When Li2GaAlSe4 [I-42m] is calculated with PBEsol+D3(BJ), the volume is 22.1 Å³ per atom.
When InBiS2 [C2/m] (at 2 GPa) is calculated with DFT (PBEsol), the volume is 24.5 Å³ per atom.
Measurements on unstrained BaAl2O4 (P6322) find a volume of 14.82 Å³/atom (diffraction). We ran PET-MAD-S 1.6+D3(BJ) (machine-learned potential) on high-temperature hexagonal BaAl2O4 (+0.75% axial strain in the [1-100] direction) and found that its volume is 14.8 Å³ per atom.
When the strontium scandium oxide SrSc2O4 [Ama2, no. 40] (-0.5% equibiaxial strain in (010)) is calculated with DFT (PBEsol), the volume is 16.6 Å³ per atom.
We ran SCAN on LT-TiPtGe (at a pressure of 5 GPa) and found that its volume is 16.7 Å³ per atom.
We ran r²SCAN+SOC on BaNi2P2 [I4/mmm] and found that its volume is 18.4 Å³ per atom.
When Cu2In [R3m] is calculated with PET-OMAD-S (machine-learned potential), the volume is 15.2 Å³ per atom.
When ordered In0.5Ga0.5P0.5Sb0.5 [P3m1, no. 156] (-1% equibiaxial strain in (0001)) is calculated with r2SCAN meta-GGA, the volume is 27.0 Å³ per atom.